We ran r²SCAN on Ba$_{3}$ZnNp$_{2}$O$_{9}$ (space group P$\bar{3}$m1, #164) and found that its volume is 15 Å³ per atom. When Ca$_{2}$V(HPO$_{4}$)$_{2}$(PO$_{4}$)·H$_{2}$O (space group C2/c, #15) is calculated with r²SCAN+U, the volume is 11 Å³ per atom. In experiments on it, the volume is 10.66 Å³/atom (296 K, diffraction). We ran r²SCAN+U on NiAu$_{2}$ScO$_{6}$ (space group C2/c, #15) and found that its volume is 12 Å³ per atom. We ran r²SCAN on Ag2RuF6 (space group P4/mnc) and found that its volume is 15 Å³ per atom. We ran r²SCAN on Y$_{5}$Ag$_{3}$ (space group P4/mmm, #123) and found that its volume is 26 Å³ per atom. We ran r²SCAN+U on NiPt$_{2}$O$_{6}$ (space group P$\bar{3}$1m, #162) and found that its volume is 11 Å³ per atom. We ran r²SCAN+rVV10 on K$_{2}$TlRhBr$_{6}$ (space group R$\bar{3}$, #148) and found that its volume is 32 Å³ per atom. When FrCuCm$_{2}$S$_{4}$ (space group Cmcm, #63) is calculated with r²SCAN+rVV10, the volume is 25 Å³ per atom. When C$_{22}$H$_{14}$ (space group P2$_{1}$, #4) is calculated with r²SCAN+rVV10, the volume is 9 Å³ per atom. As measured, it has a volume of 9.54 Å³/atom (150 K, diffraction). When La$_{15}$Y$_{4}$Sc (space group P4/mmm, #123) is calculated with r²SCAN, the volume is 37 Å³ per atom. We ran r²SCAN+U on LiCuMnO$_{4}$ (space group Imma, #74) and found that its volume is 10 Å³ per atom. When Mg14CrCu (space group Amm2) is calculated with r²SCAN, the volume is 21 Å³ per atom. We ran r²SCAN on Y$_{3}$P$_{2}$Se (space group I4/mmm, #139) and found that its volume is 23 Å³ per atom. We ran r²SCAN+rVV10 on AgBiSe2 (space group R-3m) and found that its volume is 32 Å³ per atom. As measured, AgBiSe2 (P-3m1) has a volume of 24.80 Å³/atom (diffraction). When Co$_{3}$InSn$_{5}$ (space group P6/mmm, #191) is calculated with r²SCAN, the volume is 21 Å³ per atom. We ran r²SCAN on CsIrTaO6 (space group Imma) and found that its volume is 15 Å³ per atom.